ordered W0.5Mo0.5N (Cc); PBEsol; D(E) averaged from about 0.4 eV below to about 0.4 eV above EF 0.390 states/eV per atom
Ru2Co3Al5 (P-6m2); PBE; D(E) averaged from about 0.2 eV below to about 0.2 eV above EF 0.843 states/eV per atom; spin polarization ratio near the Fermi energy -13.04 %; largest on-site spin moment 1.014 μB
rhombohedral Ba2BiTaO6, -0.8% biaxial strain in the (0001) plane; PBEsol (remark: without LO-TO splitting); maximum zone-center phonon frequency (no LO-TO splitting) 771 cm⁻¹
Ti2WMoC4 (C2/m), +3% biaxial strain in the (001) plane, other dimensions held; PBE; D(E) averaged from about 0.2 eV below to about 0.2 eV above EF 0.354 states/eV per atom; strain energy 39.40 meV per atom; mean biaxial stress (tension positive) 19.16 GPa
B1 SrO; GLLB-SC (remark: doubtful); hole conductivity effective mass (directional harmonic mean) 0.915 mₑ
TiWO4 (Pc); PBE; cell volume per atom 10.3 Å^3/atom
SnO2 (P3221); PBE; cell volume per atom 18.5 Å^3/atom; vs experiment: SnO2 (P42/mnm): volume = 11.91 Å³/atom (diffraction)
MgCuAl4O8 (F-43m); PBE; cell volume per atom 9.7 Å^3/atom
Ti3Mn (Cmmm); PET-OMat-S (machine-learned potential) (remark: without LO-TO splitting); maximum zone-center phonon frequency (no LO-TO splitting) 251 cm⁻¹
W2V2S5Te3 (Cm), +2.4% biaxial strain in the (100) plane; r2SCAN+D3(BJ); computed energy gap 0.00 eV
ZrWAg2S4 (P3m1); PET-OMat-S+D3(BJ) (machine-learned potential) (remark: without LO-TO splitting); maximum zone-center phonon frequency (no LO-TO splitting) 412 cm⁻¹
TiSnSSe3, 2D sheet, +1% uniaxial strain along a shortest lattice vector; PBE; strain energy 0.735 meV per atom; uniaxial stress (tension positive) 0.594 N/m